Crystal & Symmetry & Case & observed & Theory & Remark & Result \\
\hline
MoOCl4 & I4 & - & - & DFT (r2SCAN) & - & calculated direct gap Eg,dir 1.639 eV \\
Cd₂Hg₄Se₃S₃ & P1 & - & - & DFT-PBEsol & - & calculated electronic band gap 0.00 eV \\
ScMnSe3 & Pnma & - & - & DFT (r2SCAN) & - & ΔEf -1.29 eV/atom \\
Fe₂PdAlC & P4/mmm & - & - & PBEsol+DMFT & - & largest screened d-shell local moment in the paramagnetic phase 1.019 μ_B; maximum instantaneous local moment of a d shell 1.952 μ_B; quasiparticle mass renormalization 2.622 \\
Ti₃VO₈ & C222 & -2.25% (100) biaxial strain & - & PET-OMat-S (machine-learned potential) & - & volume 11.4 Å³/atom \\
WCo₆Al₅ & Cmmm & FM & - & DFT-PBEsol & - & volume 11.7 Å³/atom \\
Ag3AsSe3 & R3c & - & - & HSE06@PBE & - & calculated direct gap Eg,dir 1.789 eV \\
P₃Se₃O₂ & I4/mmm & - & - & r2SCAN+D3(BJ) & - & ρ_calc 4.694 g cm⁻³; mean distance to the closest neighbouring atom 2.192 Å; a-axis length 3.526 Å; unit-cell parameter c 41.18 Å; mean first-shell distance ⟨R⟩ for the P site 2.218 Å \\
CS₂ & P4₂/mnm & - & - & r2SCAN+D4 & - & volume 27.0 Å³/atom \\
MnPb₄ & Fmmm & ε_biax = +2% in the (001) plane, all other strains zero & - & DFT-PBEsol & not the ground state & largest local spin magnetic moment μ_spin 3.488 μ_B; energy relative to the unstrained structure 7.428 meV per atom; average in-plane normal stress (+ tensile, − compressive) 2.097 GPa \\
LaCoAl6 & P4/mmm & - & - & vdW-DF-cx & - & volume 18.6 Å³/atom \\
NaCuSe & P6₃/mmc & - & - & DFT (LDA) & - & ΔEf -0.61 eV/atom \\
Mg₂PbZnTe₄ & Pm & - & - & hybrid DFT (HSE06) & - & photon energy at which the absorption coefficient reaches 10 μm⁻¹ 2.501 eV; reflectance at 589 nm 27.73 %; n(589 nm) 3.225; k (589 nm) 0.015; n(193 nm) 1.713; k (193 nm) 2.157 \\
Pt₄Ni₃ & R3 & FM & - & hybrid DFT (HSE06) & - & density of states within about 0.4 eV of the Fermi energy 0.416 states/eV per atom; spin polarization P close to the Fermi level -31.54 %; largest local spin magnetic moment μ_spin 1.321 μ_B \\
LaGdO₃ & P2/c & - & - & DFT-PBEsol & - & average of the 6 shortest interatomic distances from the Gd site 2.352 Å \\
LaLuSe₃ & Pnma & - & - & MACE-MPA-0+D3(BJ) (machine-learned potential) & - & volume 26.4 Å³/atom \\
Fe₆BSi₂ & P6̄2m & - & - & PET-OMat-S (machine-learned potential) & without LO-TO splitting & highest phonon wavenumber at q = 0 (without LO–TO splitting) 603 cm⁻¹ \\
VAu₂ & Cmcm & under uniaxial strain of -4.5% in the [100] direction, other dimensions fixed & - & DFT-PBEsol & - & mean distance to the closest neighbouring atom 2.664 Å; minimum first-shell distance around Au 2.648 Å; distance from Au to its farthest first-shell neighbor 2.782 Å \\
PtGe & P63/mmc & - & PtGe (Pnma): formation enthalpy -91 kJ/mol, or -0.47 eV per atom (by direct synthesis calorimetry) & RPA@r2SCAN & - & ΔEf -0.39 eV/atom \\
MgZn₃Hg₂Te₆ & C2 & +1.6% (001) biaxial strain & - & hybrid DFT (HSE06) & - & distance from Hg to its farthest first-shell neighbor 2.848 Å; lattice strain Δd/d0 of the (001) planes -1.927 % \\
Ba5Sr3Ca2Zn2 & I4mm & I4mm order with 29% unlike pairs & - & HSE12s+SOC & - & calculated electronic band gap 0.00 eV \\
HfS₂Br₂ & C2/m & - & - & rev-vdW-DF2 & - & volume 26.0 Å³/atom \\
Fe₂Co₂Sn & R3̄m & - & - & DFT-PBEsol & - & volume 12.5 Å³/atom \\
HfTe & P4/nmm & ε_biax = +3.6% in the (001) plane, all other strains zero & - & DFT (LDA) & - & density of states within about 0.2 eV of the Fermi energy 0.570 states/eV per atom; energy relative to the unstrained structure 45.71 meV per atom; average in-plane normal stress (+ tensile, − compressive) 8.231 GPa \\
SnInSbTe₄ & - & sheet & - & TASK & doubtful & ionisation energy 5.22 eV \\
Ag2Mo2O7 & P-1 & +1% biaxial strain in the (100) plane & - & DFT-PBEsol & - & energy relative to the unstrained structure 0.591 meV per atom; average in-plane normal stress (+ tensile, − compressive) 0.613 GPa \\
Hf₄CrC₂N₃ & I4mm & - & - & hybrid DFT (HSE06) & not the ground state & density of states within about 0.2 eV of the Fermi energy 0.171 states/eV per atom; spin polarization P close to the Fermi level 0.81 %; largest local spin magnetic moment μ_spin 2.535 μ_B \\
Ta₃W & Immm & applied [100]–[010] shear of +5.4% & - & hybrid DFT (HSE06) & - & calculated electronic band gap 0.00 eV \\
TiVO₄ & I4̄m2 & - & - & SevenNet-l3i5 (machine-learned potential) & - & volume 11.6 Å³/atom \\
MgMn₂Cl₆ & C2/m & - & - & CAM-B3LYP & not the ground state & net magnetization 1.11 μB per atom \\
Hf₄TiNbN₆ & P3m1 & - & - & DFT (r2SCAN) & - & a-axis length 3.158 Å; unit-cell parameter c 15.39 Å; ρ_calc 11.73 g cm⁻³; mean distance to the closest neighbouring atom 2.216 Å; minimum first-shell distance around Nb 2.258 Å; distance from Nb to its farthest first-shell neighbor 2.263 Å \\
TiMo₂S₈ & P3̄m1 & - & - & HSE06+D3(BJ) & - & calculated electronic band gap 0.60 eV \\